Calculated properties

O2Sc2Se [I4/mmm]
functional: DFT (LDA)
remark: without LO-TO splitting
ω_max(Γ): 627 1/cm

Al2As5Ga2In [Cm], ε_[010] = +2%, uniaxial
functional: HSE06@PBE
computed lowest direct bandgap: 1.107 eV

HgS2Se2Zn3 [Pmm2]
functional: PET-MAD-S 1.6+D3(BJ) (machine-learned potential)
formation energy: -0.76 eV atom⁻¹

MoSe6Sn2 [C2/m]
functional: r2SCAN+rVV10
remark: doubtful: it includes the strain energy of another functional's geometry
formation energy: -0.40 eV atom⁻¹

WVS2Se2 [P3m1], +2% biaxial strain in the (0001) plane, other dimensions held
functional: PBE+D3(BJ)
magnetic moment per atom: 0.14 μB/atom

Ti2Ag [I4/mmm], at 1.5 GPa
functional: DFT-PBE
computed band gap Eg: 0.00 eV

CTiW [P3m1]
functional: DFT-PBEsol
cell parameter a: 2.983 Å
c-axis lattice parameter: 4.792 Å
D_calc: 10.96 g cm⁻³
average distance from each atom to its closest neighbor: 2.104 Å
minimum first-shell distance around W: 2.118 Å
distance from tungsten to the furthest atom in its first coordination sphere: 2.118 Å

CsH2PO4 [P21/m]
functional: LAK
CBM effective mass: 0.46 m_e

GeO4Ti [Pmmm]
functional: hybrid DFT (HSE06)
computed lowest direct bandgap: 2.968 eV

cubic aluminum fluoride, -3% (001) biaxial strain
functional: DFT-PBEsol
D_calc: 3.083 g cm⁻³
average distance from each atom to its closest neighbor: 1.776 Å
minimum first-shell distance around F: 1.759 Å
distance from fluorine to the furthest atom in its first coordination sphere: 1.827 Å
strain component in the direction normal to (001): 0.780 %
observed: unstrained AlF3 (trigonal, R-3c): density = 3.1 g/cm³

ilmenite-type zinc metagermanate, +1% (10-10) biaxial strain
functional: rigid-ion Morse (force field)
energy difference ΔE with respect to the unstrained lattice: 2.060 meV/atom
mean biaxial stress (tension positive): 3.333 GPa

Ge3Si [P3m1], +1.5% (0001) biaxial strain
functional: GFN1-xTB (tight binding)
frequency of the lowest Γ-point optical mode (negative values denote imaginary frequencies): 43.22 1/cm

AgInTe2 [I-42d]
functional: PET-MAD-S 1.6 (machine-learned potential)
VRH shear modulus G: 10.79 GPa
E_VRH: 29.73 GPa
second-order elastic constant C11: 47.89 GPa
second-order elastic constant C12: 37.67 GPa
second-order elastic constant C13: 36.38 GPa
second-order elastic constant C33: 47.53 GPa

AsBaO2Ta [P4/mmm]
functional: TPSS
cell volume per atom: 18.1 A^3/atom

Ag4GaLa2Pb [R-3m]
functional: PET-MAD-S 1.6 (machine-learned potential)
remark: without LO-TO splitting
ω_max(Γ): 134 1/cm

zinc selenide [P6_3mc]
functional: DFT-PBEsol
cell volume per atom: 22.4 A^3/atom
observed: ZnSe (F-43m): volume = 22.76 Å³/atom (diffraction)